Simulation summary

compound  space group  functional  volume [Å³ per atom]  measured
Zr6Al2GaC3  C2/m  r2SCAN+SOC  17.2  -
EuPo  Fm-3m  DFT-PBEsol  35.4  volume = 37.93 Å³/atom (diffraction)
Hf2SnS2Se4  P3m1  r2SCAN+D3(BJ)  24.5  -
NaHO  Cmc21  MACE-MPA-0 (machine-learned potential)  10.5  NaHO (P21/m): volume = 10.98 Å³/atom (diffraction)